Calculated properties

RbK2TeF [P4/mmm] by DD-r2SCANH → calculated band gap 4.15 eV
Ba3Zr2PbO9 [#164] by B1WC → calculated band gap 4.44 eV
Mg2Pb2SnS5 [#160], at 2 GPa by DFT-HSE06 → calculated band gap 0.62 eV
Sr2Sn3O8 [#12] by DFT-r2SCAN → calculated band gap 3.07 eV
HfMo3C4 [Cmmm], on the lattice of HfTa3C4 by DFT-HSE06 → calculated band gap 0.00 eV
K3P [#194] by HSE06@PBE → calculated band gap 0.93 eV
Sc2ZnAl3 [#25] by DFT-HSE06 → calculated band gap 0.00 eV
SrPbSeO6 [#149] by DFT-HSE06 → calculated band gap 3.12 eV
HfGaAl [#74] by DFT-PBEsol → calculated band gap 0.00 eV
Mg2Cd4TeSSe4 [#12], -2.25% biaxial strain in the (001) plane, other dimensions held by DFT-r2SCAN (remark: doubtful: the gap is so narrow that the bands may be crossed or inverted) → calculated band gap 0.09 eV
NaLi2Se3S6 [#44] by DFT-HSE06 → calculated band gap 0.00 eV
ScInZnSe3 [#63], +2% biaxial strain in the (010) plane by DFT-HSE06 → calculated band gap 1.89 eV
Rb2NbSeBrCl4 [#107] by DD-RSH-CAM → calculated band gap 3.92 eV
Ba2RhVO6 [#225], on the lattice of Ba2RhTaO6 by DFT-HSE06 → calculated band gap 1.54 eV
ordered AlP0.8Sb0.2 [#160], -0.5% biaxial strain in the (0001) plane by HSEsol → calculated band gap 0.36 eV
wurtz-kesterite Ag2ZnSiS4, -3% uniaxial strain along [001] by DFT-PBEsol → calculated band gap 1.67 eV; vs lab value: unstrained Ag2ZnSiS4 (Pc): optical gap 3.28 eV (at an unstated temperature, by diffuse reflectance spectroscopy)